Simulation summary

* PbGa2O4 in Cc: GLLB-SC calculated minimum direct band gap 5.754 eV
* ZrTiN$_2$Br$_2$ in Pmm2, on the lattice of ZrTiN2Cl2: PBE+D3(BJ) frequency of the lowest Γ-point optical mode (negative values denote imaginary frequencies) 59.73 cm^-1
* AgDyS$_2$ in R$\bar{3}$m: DFT (PBE) average volume per atom 21.4 Å^3/atom
* Bi$_2$STe$_2$, nanosheet: PBE+D3(BJ) (remark: without LO-TO splitting) highest optical phonon frequency at Γ 217 cm^-1
* Mg4SSeTe2 in P-42m, biaxial ε∥ = -0.5%, (001) plane: DFT (PBEsol) static k value 7.7
* bismuth orthovanadate in Cmmm: r2SCAN meta-GGA mass per unit volume 7.015 g cm⁻³, mean nearest-neighbour (NN) spacing 1.944 Å, lattice constant a 6.978 Å, b lattice parameter 7.060 Å, cell length c 3.113 Å, average V-site bond length (6 nearest neighbors) 1.919 Å [measured: BiVO4 (pucherite, Pbcn): density 6.63 g/cm³ (calculated from unit cell, X-ray)]
* TiTaRu$_2$ in Fm$\bar{3}$m, at 6 GPa: SevenNet-0 (machine-learned potential) average volume per atom 15.0 Å^3/atom
* Sc$_2$GaN$_3$ in P$\bar{3}$m1: DFT (PBE) average volume per atom 10.9 Å^3/atom
* C$_2$Si$_3$ in Cm, -2.4% uniaxial strain along [100]: revPBE calculated VBM–CBM gap 0.00 eV
* Cr$_3$Te in Fm$\bar{3}$m: DFT (PBE) (remark: doubtful) average DOS within approximately ±0.2 eV of the Fermi level 0.935 states/eV per atom, Fermi-surface average of v$_F$ 2.362 10⁵ m/s, highest spin magnetic moment among all atomic sites 2.670 Bohr magnetons
* 2H-SiC in P63mc, started as wurtzite: r2SCAN meta-GGA calculated VBM–CBM gap 2.68 eV [measured: band gap 3.33 eV (2H, indirect)]
* AuCr$_2$GaO$_4$ in C2/m, +2% biaxial strain in the (001) plane, other dimensions held: DFT (PBEsol) (remark: not the ground state) average DOS within approximately ±0.2 eV of the Fermi level 0.345 states/eV per atom, spin polarization near the Fermi level 13.42 %, highest spin magnetic moment among all atomic sites 2.255 Bohr magnetons, strain energy E$_s$ 10.31 meV per atom, average of the two in-plane principal stresses (tension taken as positive) 6.427 GPa
* carbon dioxide in P6$_3$22: SevenNet-0 (machine-learned potential) heat of formation -0.71 eV per atom
* TiHf2NbO8 in Cmmm: DFT (PBEsol) net magnetic moment μ 0.07 μB per atom
* CuAg2Sn in Fm-3m, on the lattice of LiAg2Sn: LDA+SOC average DOS within approximately ±0.2 eV of the Fermi level 0.241 states/eV per atom, Fermi-surface average of v$_F$ 10.90 10⁵ m/s
* elemental tin in Fd$\bar{3}$m, at 8 GPa: DFT (PBEsol) bulk modulus B 79 GPa [measured: Sn (diamond cubic (alpha), Fd-3m) at ambient pressure: bulk modulus 43 GPa]